Calculated properties

crystal, symmetry, system, method, remark, result, lab value
AlBa2LaO5, #69, -, r2SCAN+rVV10, -, density 6.14 g/cm³; energy above competing phases 15 meV/atom; cohesive energy 6.27 eV/atom, -
GdGe38NaSe32Te8, #1, -, r2SCAN meta-GGA, the magnetic order is undecided, largest atomic moment 7.00 μB; magnetisation 0.04 T; lead of parallel spins over the best other order 0.0 meV per magnetic atom, -
CuHgLi3S8SiSnZn, #3, -, DD-r2SCANH with spin-orbit coupling, -, computed band gap 2.9 eV, -
AcIO, #129, (001) surface plane, r2SCAN+rVV10, -, surface energy 0.1 J/m2, -
Al2O6Sr3, #139, -, r2SCAN meta-GGA, -, volume 13 Å³/atom, -
CoSSb, #198, -, HSE06 hybrid DFT, -, computed least direct gap 1.58 eV, "CoSSb (Pbca): band gap = 0.69 eV (thermal gap from high-temperature resistivity, Arrhenius fit of resistivity)"
CrGeS3SeTl, #11, -, r2SCAN meta-GGA, -, energy of formation -0.6 eV/atom, -
I6PbSn2, #162, -, HSE06 hybrid DFT, -, volume 47 Å³/atom, -
In31P32Ti, #215, -, r2SCAN+rVV10, -, shear modulus 31 GPa; Young's modulus 81 GPa, -
AsLiSr, #62, -, r2SCAN+rVV10, -, bulk modulus 44 GPa, -
Ga6La, #125, (201) surface plane, the study of adsorption in HSE06 (starting from r2SCAN's structures), -, adsorption energy of O by HSE06 -0.51 eV, -
Lu3O, #164, -, r2SCAN meta-GGA, -, shear modulus 37 GPa; Young's modulus 93 GPa, -
As2Pd, #205, -, r2SCAN meta-GGA, -, density 7.76 g/cm³; cohesive energy 3.62 eV/atom; states at Fermi level 0.148 per eV per atom, "density = 7.935 g/cm³ (pyrite, 298 K)"
GeOTh, #63, -, r2SCAN meta-GGA, -, density 9.59 g/cm³; cohesive energy 6.66 eV/atom; states at Fermi level 0.165 per eV per atom, -
AlCuSc2, #225, -, r2SCAN+rVV10, -, energy of formation -0.3 eV/atom, -
As2STe2, #166, -, optB86b-vdW, -, net moment 0.0 μB/atom, -
MgO5Si2, #52, -, r2SCAN meta-GGA, -, net moment 0.0 μB/atom, -
RbK2Tl2In2I7, I4/mmm, -, r2SCAN meta-GGA, -, density 4.50 g/cm³; energy above competing phases 14 meV/atom; cohesive energy 2.54 eV/atom, -
O3SnZr, #148, -, HSE06 hybrid DFT, -, computed least direct gap 4.05 eV, -
F6HfTi, #225, -, HSE06 hybrid DFT, -, computed least direct gap 2.62 eV; computed band gap with spin-orbit coupling 2.45 eV, -
CuHf3V8O24, P-1, -, HSE06 hybrid DFT, -, largest atomic moment 0.73 μB; magnetisation 0.07 T; lead of parallel spins over the best other order -15 meV per magnetic atom, -
Hf14Li7N18, #162, -, r2SCAN meta-GGA, -, net moment 0.0 μB/atom, -
O3RaTi, #57, (120) surface plane, r2SCAN meta-GGA, -, ionization energy 6.1 eV, -
Al14Ba4TeZr4, #123, -, r2SCAN meta-GGA, the magnetic order is undecided, largest atomic moment 0.10 μB; magnetisation 0.01 T; size of the spin polarisation at Fermi level 11 %, -
CuLa11Nb4O28, #1, -, r2SCAN meta-GGA, -, bulk modulus 115 GPa, -
Au3Lu4NiPb4, #215, -, r2SCAN meta-GGA, -, volume 24 Å³/atom, -
Ba4Bi4Ti, #15, (20-1) surface plane, r2SCAN+rVV10, -, surface energy 0.6 J/m2, -
N40Y17Zr20, #160, (0001) surface plane, r2SCAN meta-GGA, -, surface energy 0.9 J/m2, -
Rh4Te4Zr3, #215, -, r2SCAN+rVV10, -, energy of formation -0.9 eV/atom, -
CaPd5Zn2, #139, -, r2SCAN meta-GGA, -, energy of formation -0.6 eV/atom, -
GaInO3, #62, -, r2SCAN meta-GGA, -, volume 12 Å³/atom, GaInO3 (P63/mmc): volume = 11.42 Å³/atom (diffraction)
LiNi3Sn2, #58, -, r2SCAN meta-GGA, -, bulk modulus 124 GPa, -